Computed values

| formula | space group | system | lab value | theory | remark | result |
|---|---|---|---|---|---|---|
| Au4C3 | R-3m | - | - | PBE | - | density of states within about 0.2 eV of the Fermi level 0.472 states/eV per atom |
| CsCl-type ZrCu | - | - | - | PW91 | without LO-TO splitting | highest zone-center phonon 164 cm-1 |
| tetragonal Sr2NbSnO6 | P4/mmm | - | - | PBE | - | density 5.752 g/cm³; mean distance to the nearest neighbour 2.207 Å; lattice constant a 4.112 Å; lattice constant c 8.244 Å; mean distance from the Sr site to its 12 nearest neighbours 2.910 Å |
| rhombohedral SrCaPt3O8 | R3m | - | - | PBEsol | - | volume 13.6 Å³/atom |
| AlBN2 | Pmm2 | - | - | LDA | - | electron effective mass 0.51 m_e |
| Mn3Fe9Co4 | Pmmm | +1.5% uniaxial strain along [001], other dimensions held | - | PBEsol | - | density of states within about 0.4 eV of the Fermi level 0.971 states/eV per atom; spin polarisation near the Fermi level 19.93 %; largest spin moment on one atom 2.511 μB |
| Ti3VSi2Ge2 | Pmmm | at 4 GPa | - | PBE | - | longest distance from Ti to its first shell of neighbours 2.910 Å; change in volume -3.119 % |
| SrTaNb2O6 | Amm2 | -2% biaxial strain in the (100) plane | - | LDA | - | density of states within about 0.2 eV of the Fermi level 0.424 states/eV per atom; mean in-plane stress, positive in tension -7.378 GPa |
| AgHgAsS3 | Cc | +0.5% biaxial strain in the (001) plane | - | PBE+D3 | - | electron effective mass 0.54 m_e |
| tetragonal Be3CoO4 | I-42m | - | - | PBE | - | elastic Debye temperature 843.6 K |
| orthorhombic lithium niobate | Amm2 | - | LiNbO3 (R3c): optical gap 3.9 eV (single crystal) | PBE0@PBE | - | computed band gap 5.01 eV |
| tetragonal ordered Rb0.5K0.5NbO3 | P4/mmm | +1.6% uniaxial strain along [001], other dimensions held | - | PBE | - | electron effective mass 0.38 m_e |
| Cr2O3 | R-3c | +1% biaxial strain in the (0001) plane, other dimensions held | - | PBEsol+U | - | magnetic moment 0.00 μB/atom |
| diamond-structure Pb | Fd-3m | - | Pb (Fm-3m): volume 30.32 Å³/atom (diffraction) | r²SCAN | - | volume 41.6 Å³/atom |
| LiPd4CuAl2 | R-3m | - | - | PBEsol | - | density 8.581 g/cm³; mean distance to the nearest neighbour 2.578 Å; lattice constant a 4.220 Å; lattice constant c 20.70 Å; mean distance from the Cu site to its 14 nearest neighbours 2.759 Å |
| hexagonal K2NaAs | P6_3/mmc | - | - | LDA | - | volume 29.8 Å³/atom |
| monoclinic ordered In0.5Al1.5AsN | C2 | - | - | PBEsol | - | mean distance from the N site to its 4 nearest neighbours 2.004 Å |
| rhombohedral PbSi5N8 | R-3m | +4.5% biaxial strain in the (0001) plane, other dimensions held | - | r²SCAN | doubtful | mean electronic relative permittivity 6.226 |
| TiMo | R-3m | - | - | r²SCAN | - | volume 16.1 Å³/atom |
| hexagonal Pd3Ni3GeSi2 | P-6 | +0.5% biaxial strain in the (0001) plane | - | SCAN | - | computed band gap 0.00 eV |
| tetragonal hafnium germanate | P4/mmm | - | HfGeO4 (I41/a): volume 10.34 Å³/atom (diffraction) | PBE | - | volume 10.3 Å³/atom |
| alpha-silver antimony sulfide | C2/c | -0.75% uniaxial strain along [001] | - | r²SCAN | - | hole mass (harmonic mean over directions) 1.263 m_e; energy relative to the unstrained cell 0.159 meV/atom; uniaxial stress, positive in tension -0.269 GPa |
| monoclinic HfTi5N6 | C2/m | +0.8% uniaxial strain along [100] | - | MACE-MPA-0 (machine-learned potential) | - | energy relative to the unstrained cell 0.769 meV/atom; uniaxial stress, positive in tension 3.058 GPa |
| monoclinic Ga2Al2As3Bi | Pm | +3% biaxial strain in the (001) plane, other dimensions held | - | PBE | - | energy relative to the unstrained cell 18.26 meV/atom; mean in-plane stress, positive in tension 3.518 GPa |